Computed values

crystal  symmetry  case  lab value  theory  remark  result
N2 Ti1 W1  P$\bar{3}$m1, no. 164  (10$\bar{1}$0) face, 7.4 Å thick layer  -  DFT (PBE)  -  DOS near E$_F$ (about ±0.2 eV) 0.538 states/eV per atom
As1 Cd1 Ge1 P1  R3m, no. 160  -  -  MACE-MPA-0 (machine-learned potential)  -  single-crystal elastic constant C44 12.77 GPa
Ni1 Si2 Ti1  Pmn2$_1$, no. 31  -  -  DFT (PBEsol)  -  cell volume per atom 13 Å³/atom
beta-InSe  P6$_3$/mmc, no. 194  neutral In on the Se site, 32-atom host supercell  -  hybrid DFT (HSE06)  doubtful  M$_{tot}$ per cell 1 μB
Bi6TeS5Se3  -  sheet  -  DFT (PBE)  -  ionization potential (IP) 6.0 eV
SnSiC2  Imm2  -  -  DFT (PBE)  -  D$_{calc}$ 4.793 g/cc; avg. NN distance r$_{NN}$ 1.781 Å; a-axis lattice constant 3.217 Å; b-axis length 11.09 Å; cell length c 6.633 Å; mean C–neighbor distance (4 nearest neighbors) 1.954 Å
quaternary Heusler VFeCoSi  -  -  -  DFT (PBEsol)  -  DOS near E$_F$ (about ±0.2 eV) 0.531 states/eV per atom; average band velocity magnitude at E$_F$ 2.032 10⁵ m/s; spin polarization ratio near the Fermi energy 82.17 %; largest single-site spin moment (m$_{max}$) 0.978 μB
S1 Te1 W1  R3m, no. 160  freestanding sheet, thickness of 2 layers  -  PBE+D3(BJ)  doubtful  ionization potential (IP) 3.1 eV
S1 Se5 Sn2 Ti1  Cm, no. 8  Bi replacing Sn (next to 1 S and 5 Se), substituted fraction x = 1/6  -  rev-vdW-DF2  -  DOS near E$_F$ (about ±0.4 eV) 0.320 states/eV per atom
β-GaS  -  freestanding sheet, thickness of 2 layers  GaS (hexagonal layered, P63/mmc): optical gap = 3.02 eV (few layers, film, 2 layers, UV-visible absorption spectroscopy)  PBE0@PBE  -  calculated E$_{gap}$ 3.5 eV
monoclinic HfO$_2$  -  (010) face, 10.3 Å thick layer  HfO2 (phase not stated): electron affinity = 2.5 eV  SCAN  -  electron affinity χ 1.6 eV
CoPtNi  P4/nmm  Pd substituting for Pt, 25% Pd  -  DFT (PBEsol)  doubtful  DOS near E$_F$ (about ±0.4 eV) 1.212 states/eV per atom; M$_{tot}$ per cell 11.04 μB; largest single-site spin moment (m$_{max}$) 1.860 μB